Computed values

## Ag2GeS3 in Cc, (010) surface, 12.1 Å film
r²SCAN+D3(BJ)-ATM results
theoretical min. direct gap: 1.400 eV
experiment: bulk Ag2GeS3 (Cmc21): smallest direct gap 2.13 eV (powder, UV-vis diffuse reflectance)

## TlHgInCl6 in No. 149
DFT (r2SCAN) results
unit cell dimension a: 6.788 Å
c-axis length: 6.945 Å

## (110)-oriented Nb3MoRu surface in No. 63, 8.7 Å slab
r²SCAN+SOC results
workfunction: 3.89 eV

## (001)-oriented VP4 surface in No. 15, 5.4 Å slab
DFT (r2SCAN) results
workfunction: 5.19 eV

## In5Ga3As8 in No. 6, Va_Ga^{0} (site 1 of 3), 32-atom cell, μ_i = μ_i(pure element)
DFT (PBEsol) results
remark: doubtful
defect formation enthalpy ΔH_f: 2.99 eV

## Ti4Hf3C3N4 in No. 107
DFT (PBEsol) results
DOS near E_F (about ±0.4 eV): 0.317 states/eV per atom

## Zn4S3Se in No. 160, Cu_Zn (site 3 of 4), substitution level 1/16
DFT (r2SCAN) results
energy of substitution: 1.90 eV

## Ca4MgAg in P4/mmm, Cd substituting for Ag, 1 in 4
rev-vdW-DF2 results
remark: doubtful: it includes the strain energy of another functional's geometry
energy of substitution: -0.06 eV

## AgCu3Al12 in No. 69, Pd_Cu (next to 4 Ag and 8 Al), substitution level 1/6
DFT (r2SCAN) results
unit cell dimension a: 5.588 Å
b lattice parameter: 5.592 Å
c-axis length: 30.89 Å
⟨d⟩ from the doped site to its 12 NNs: 2.756 Å
change in average atomic volume: 0.446 %

## (110)-oriented K2Li2SnTe4 surface in No. 42, 4.3 Å slab
DFT (LDA) results
ionization potential: 5.28 eV

## K3AuSn4 in Pmmn
LC-ωPBE results
theoretical widest band gap in the vicinity of the Fermi level: 3.940 eV
theoretical highest occupied to lowest unoccupied eigenvalue gap: 3.940 eV

## (110)-oriented W2MoCo3 surface in No. 25, 6.4 Å slab
AM05 results
DOS near E_F (about ±0.2 eV): 1.301 states/eV per atom

## CuHfP2 in No. 129
SevenNet-l3i5 (machine-learned potential) results
remark: without LO-TO splitting
highest-frequency Γ mode without LO–TO splitting: 355 1/cm

## AlB2-type ScB2 in P6/mmm, Ba substituting for Sc, 1 in 8
vdW-DF3-opt1 results
remark: doubtful: it includes the strain energy of another functional's geometry
energy of substitution: 7.08 eV

## Zr5Sb3S in No. 162, Va_S^{0}, 54-atom cell, μ_i = μ_i(pure element)
r²SCAN+rVV10 results
defect formation enthalpy ΔH_f: 2.51 eV

## (110)-oriented Ra2SrPtO6 surface in No. 225, 9.1 Å slab
hybrid DFT (HSE06) results
remark: doubtful: it includes the strain energy of another functional's geometry
surface energy σ: 0.72 J m⁻²